[DFT-r2SCAN] Sc5GaN6 (P-6m2): atomic volume = 13.1 Å³/atom
[DFT (LDA)] MoHf3N4 (Pmn2_1), +2.4% uniaxial strain parallel to [001]: atomic volume = 11.1 Å³/atom
[BLYP] AlZr2C MAX phase: atomic volume = 18.1 Å³/atom
[PET-MAD-S 1.6 (machine-learned potential)] LiRb5Se3 (P-62m), pressure: 2 GPa: atomic volume = 33.9 Å³/atom
[PET-OMat-S (machine-learned potential)] NiCo2As2Cl2 (Cm): atomic volume = 16.8 Å³/atom
[PET-OMat-S (machine-learned potential)] ordered TaW0.5Mo0.5C2 (Amm2), +1.5% isotropic strain within the (010) plane: atomic volume = 11.3 Å³/atom
[EAM (force field)] AuCu2Ag (P3m1): atomic volume = 14.8 Å³/atom
[MACE-MPA-0+D3(BJ) (machine-learned potential)] moschelite (HgI) (I4/mmm), +1.5% uniaxial strain along [100]: atomic volume = 36.3 Å³/atom; vs measured: unstrained HgI (I4/mmm): volume 35.39 Å³/atom (diffraction)
[DFT-PBE] Zn6SSe5 (P3m1): atomic volume = 23.0 Å³/atom
[DFT-PBEsol] ordered Ba0.5Sr0.5Zr0.5Ti0.5O3 (Pmm2), -2.4% uniaxial strain parallel to [001]: atomic volume = 13.1 Å³/atom
[EAM (force field)] NiCoFe2 (P-6m2): atomic volume = 11.3 Å³/atom
[PBE+D3(BJ)] NaSbTe2 (R-3m), +1.2% uniaxial strain parallel to [0001]: atomic volume = 31.0 Å³/atom
[PET-OMAD-S (machine-learned potential)] NbTi2ZrHfN5 (Imm2), +1% uniaxial strain parallel to [010]: atomic volume = 10.6 Å³/atom
[PBE+U] MnCaGeO5 (C2/c): atomic volume = 11.9 Å³/atom
[r2SCAN+D3(BJ)] P (Cmce), pressure: 1 GPa (remark: doubtful: it relaxed to a cell whose proportions differ from the given one's by over 8%): atomic volume = 18.7 Å³/atom; vs measured: P (Cmce) at ambient pressure: volume 19.03 Å³/atom (293 K, diffraction)
[MACE-MPA-0 (machine-learned potential)] ordered Al0.5Ga0.5BN2 (Amm2), -1% uniaxial strain parallel to [001]: atomic volume = 8.3 Å³/atom